According to DFT-HSE06, a (010)-oriented surface of CuMnSrTe<sub>3</sub> (space group #11) (4.1 Å film) has an E<sub>vac</sub> − E<sub>CBM</sub> of 5.0 eV.

At the optB88-vdW level, arsenic on the nitrogen site (site 1 of 3) in AlGa<sub>2</sub>N<sub>3</sub> (space group #115) (1 in 24) shows a calculated max. energy gap near E<sub>F</sub> of 1.076 eV and a calculated occupied-unoccupied gap of 1.076 eV. When AlGa2N3 (alloy, P63mc) is measured, the band gap is 4.09 eV (film, photoluminescence peak).